Crystal & Space group & System & observed & Theory & Remark & Result \\
\hline
neutral OV center in 3C-SiC with a back C atom under (−0.6, −1.6, −1.4)% strain & - & - & - & r2SCAN with broken-symmetry determinants & - & singlet–triplet gap (E$_{S}$ − E$_{T}$) 0.12 eV \\
HoPt$_{2}$Si$_{2}$ & P4/nmm & interstitial H atom (H$_{i}$) & - & r2SCAN & 4f moments left out & binding energy of a single interstitial H atom -0.54 eV; relaxation volume of one H interstitial 2.1 Å^3; Δμ$_{tot}$ of the cell upon incorporation of a single H atom 0.00 μ_B \\
NaCl-type mercury monoxide & - & - & HgO (Imm2): volume 16.13 Å³/atom (diffraction) & PBE & - & atomic volume 14.9 A^3/atom \\
Ta$_{2}$N$_{3}$ & P-4m2 & compare: mixture & - & BEEF-vdW against the same mixture & - & BEEF-vdW energy relative to the mixture of competing phases 45 meV atom⁻¹ \\
CuAlI$_{4}$ & I-4 & (100) slab & - & r2SCAN+rVV10 & - & ionisation potential (IP) with the slab's exchange-correlation functional 5.91 eV; χ (same functional as the slab calculation) 2.91 eV \\
L12 PtAu3 & Pm-3m & (100) surface & - & r2SCAN+rVV10 & - & surface energy σ 1.68 J/m² \\
Rh$_{3}$Si$_{2}$Te$_{4}$ & P2$_{1}$/c & - & - & r2SCAN & - & ρ$_{calc}$ 7.95 g/cm3; E$_{hull}$ (compound itself excluded from the hull) 37 meV atom⁻¹; cohesion energy 4.36 eV atom⁻¹; electronic density of states at the Fermi level N(E$_{F}$) 0.48 per eV per atom \\
TmCuGe & P63mc & (10-12) surface & - & RPBE & - & RPBE adsorption energy of H -0.90 eV; RPBE adsorption energy of C 2.24 eV; hydrogen adsorption energy minus carbon adsorption energy calculated with the RPBE functional -3.14 eV \\
Sc$_{3}$NiC$_{4}$ & Immm & - & - & r2SCAN & - & ΔE$_{f}$ -0.54 eV atom⁻¹ \\
NdNiAl$_{4}$ & Cmcm & interstitial H atom (H$_{i}$) & - & r2SCAN & 4f moments left out & binding energy of a single interstitial H atom -0.17 eV; relaxation volume of one H interstitial 2.4 Å^3; Δμ$_{tot}$ of the cell upon incorporation of a single H atom 0.00 μ_B \\
60 nm of Ge with 2×10²⁰ cm⁻³ P on 1×10¹⁶ cm⁻³ Ga, after 10000 s at 600 °C & - & - & - & VASP (r2SCAN) with the Fermi model & - & active dopant concentration at zero depth 2.56 10¹⁹ cm⁻³ \\
Sr$_{4}$Zn$_{2}$SiSb$_{3}$ & Cm & (100) slab & - & PET-MAD & - & transition-state energy for NH$_{3}$ dissociation (MLIP energies and geometries) 0.35 eV; MLIP molecular adsorption energy of NH$_{3}$ (MLIP-relaxed structures) -0.71 eV; machine-learned force field (MLFF) energy of side-by-side NH$_{3}$ dissociation products at MLFF-optimized geometries -0.89 eV \\